When BaCaZr2O6 [I-42m, #121] is calculated with DFT-LDA, the conduction-band effective mass is 0.94 m_e.
We ran GGA-PBE on paraelectric hexagonal YMnO3 [P6_3/mmc, #194] (+2% biaxial (10-10) strain at constant perpendicular cell length) (remark: doubtful: the cells may differ in a second way, such as a distortion that only some of them made, so their differences needn't come from the stated change) and found that its strain energy is 4.745 meV per atom and its average in-plane stress (tensile positive) is 5.561 GPa.
When MoReS4 [Pm, #6] (under uniaxial strain of +0.5% in the [100] direction) is calculated with DFT-LDA, the density of states within about 0.2 eV of the Fermi energy is 0.511 states/eV per atom.
When Li6CdCl8 [Fm-3m, #225] is calculated with DFT-LDA (remark: doubtful), the directional harmonic mean hole mass ⟨1/m_h*⟩⁻¹ is 1.238 m_e.
When Cd3ZnSe3Te [P3m1, #156] is calculated with Stillinger-Weber (force field), the volume is 27.9 Å³/atom.
We ran GGA-PBE on ZnSnO3 [C2/m, #12] (uniaxially strained by +3.6% along [010], zero transverse strain) (remark: doubtful: it includes the strain energy of another functional's geometry) and found that its strain energy is -9.992 meV per atom.
When MgCdSSe [R3m] is calculated with GGA-PBEsol, the volume is 25.4 Å³/atom.
When Sr2MnCoO6 [P4/mmm, #123] is calculated with DFT-LDA, the density of states within about 0.2 eV of the Fermi energy is 0.638 states/eV per atom, the electron spin polarization in an energy window around E_F is 16.62 % and the maximum local spin moment is 2.194 μ_B.
When Pt2Pd2GeSi3 [Pm, #6] (+2% equibiaxial strain in (001)) is calculated with revPBE, the density of states within about 0.2 eV of the Fermi energy is 0.232 states/eV per atom.
When a freestanding sheet of Sn3PbO4 is calculated with GGA-PBE (remark: doubtful), the E_vac − E_CBM is 2.56 eV.
We ran GGA-PBEsol on HfCoNiSi2 [I-4m2, #119] (under uniaxial strain of -1% in the [110] direction) and found that its volume is 13.0 Å³/atom.
When HfPtS4 [P2/m] (+1.6% uniaxial strain along [001]) is calculated with PBE+D3(BJ), the directional harmonic mean hole mass ⟨1/m_h*⟩⁻¹ is 0.638 m_e, the strain energy is 1.270 meV per atom and the σ (uniaxial, tension positive) is 1.392 GPa.
When TiHfS3Se [P3m1] is calculated with DFT-LDA (remark: doubtful: it includes the strain energy of another functional's geometry), the E_f is -1.59 eV per atom.
When HfZrO4 [P-4m2] is calculated with SevenNet-0+D3(BJ) (machine-learned potential), the volume is 11.2 Å³/atom.
When AuInAl [F-43m, #216] is calculated with GGA-PBE, the volume is 21.6 Å³/atom.
When GeSiO4 [Cmmm, #65] is calculated with PET-OMAD-S (machine-learned potential), the volume is 8.6 Å³/atom.
When Ag [Fm-3m, #225] is calculated with EAM (force field), the polycrystalline longitudinal elastic wave velocity v_l is 3.707 km/s, the polycrystalline shear wave velocity is 1.688 km/s and the Debye temperature from elastic constants is 220.0 K. Experiment gives Ag (Fm-3m) a longitudinal speed of sound of 3.65 km/s (polycrystal, 295 K), a transverse speed of sound of 1.6 km/s (isotropic) and a Debye temperature of 215 K (representative value).
When Zr2NbN3 [P-3m1, #164] is calculated with PET-MAD-S 1.6 (machine-learned potential), the volume is 11.7 Å³/atom.
When ZrSiC2 [P6_3mc, #186] is calculated with HSE06@PBE, the calculated minimum direct band gap is 1.367 eV.
We ran rSCAN on SnSiC2 [P3m1] and found that its calculated E_gap is 1.39 eV.
We ran Buckingham (force field) on α-PbO2-type TiO2 (under uniaxial strain of -1% in the [010] direction) and found that its strain energy is 0.732 meV per atom and its σ (uniaxial, tension positive) is -2.349 GPa.
When a freestanding sheet of TaInPBr is calculated with HSE03 (remark: doubtful: the step to a band edge, which was taken from another method's bands, may not hold here), the calculated E_gap is 0.00 eV.
We ran GGA-PBEsol on IrCuAl6 [P-6m2] (at 2.5 GPa) and found that its a-axis lattice constant is 4.275 Å, its c-axis length is 7.548 Å, its ρ_calc is 5.805 g/cm³ and its average nearest-neighbor distance ⟨d_NN⟩ is 2.468 Å.
When a freestanding sheet of SbVN2Cl2 (biaxial strain ε_∥ = -1.6%) is calculated with GGA-PBEsol, the density of states within about 0.2 eV of the Fermi energy is 0.405 states/eV per atom and the strain energy is 4.129 meV per atom.